Computed values

According to GGA-PBEsol, monoclinic HfZrTa<sub>2</sub>O<sub>8</sub> (space group Pm) (-4.5% strain applied along the [100] axis) has an average DOS within approximately ±0.4 eV of the Fermi level of 0.371 states/eV per atom, a strain-induced change in total energy of 15.62 meV atom⁻¹ and a uniaxial stress (tension positive) of -10.47 GPa.
At the PBE+D3(BJ) level, trigonal TaWSSe<sub>3</sub> (space group P3m1) (+1.5% biaxial strain in (0001), no Poisson relaxation) shows a mean nearest-neighbour distance of 2.533 Å, a minimum first-shell distance around Se of 2.553 Å and a maximum first-shell Se–neighbour separation r<sub>max</sub> of 2.600 Å.
At the GGA-PBEsol level, α-NaS (+2.4% isotropic strain within the (0001) plane) shows a calculated band gap E<sub>g</sub> of 0.7 eV.
According to MACE-MPA-0 (machine-learned potential), hexagonal TaTi<sub>2</sub>N<sub>3</sub> (space group P-6m2) has an average volume per atom of 10 Å³/atom.
According to HSE, hexagonal CsHgBr<sub>3</sub> (space group P6<sub>3</sub>/mmc) has a calculated direct gap E<sub>g</sub>,dir of 2.562 eV. As measured, CsHgBr3 (trigonal noncentrosymmetric, P32) has a band gap of 3.0 eV (powder, UV-vis diffuse reflectance).
According to GGA-PBEsol, hexagonal NaNbS<sub>2</sub> (space group P6<sub>3</sub>/mmc) (+3% biaxial strain in (11-20), no Poisson relaxation) has a calculated band gap E<sub>g</sub> of 0.4 eV.
At the MACE-MPA-0 (machine-learned potential) level, ordered Al0.5In0.5GaO3 (space group Cm, no. 8) shows an average volume per atom of 11 Å³/atom.
According to GGA-PBEsol, trigonal Hf<sub>4</sub>TiTa<sub>5</sub>Si<sub>6</sub> (space group P3) has an average DOS within approximately ±0.4 eV of the Fermi level of 0.672 states/eV per atom.
At the GGA-PBEsol level, monoclinic Co<sub>4</sub>B<sub>3</sub> (space group C2/c) (+1.5% strain applied along the [010] axis) shows a unit-cell parameter a of 6.210 Å, a unit-cell edge length b of 4.917 Å, a length of lattice vector c of 7.514 Å, a density of 7.887 g/cm3, a mean nearest-neighbour distance of 1.947 Å and a minimum first-shell distance around B of 1.867 Å.
At the GGA-PBE level, rhombohedral KLiTa<sub>2</sub>O<sub>6</sub> (space group R3) shows a formation enthalpy of -2.6 eV atom⁻¹.
According to WC, Au (space group Fm-3m) has a bulk elastic modulus of 173 GPa. Experimentally, it has a bulk modulus of 172.5 GPa (single crystal, 300 K, ultrasonic pulse-echo).
At the GGA-PBEsol level, cubic BiAlO<sub>3</sub> shows a softest optical mode frequency at q = 0 (negative if unstable) of -164.2 1/cm, a mean clamped-ion dielectric constant of 8.161, a n<sub>∞</sub> (orientational average) of 2.857 and a birefringence Δn (n<sub>e</sub> − n<sub>o</sub>) of 0.000.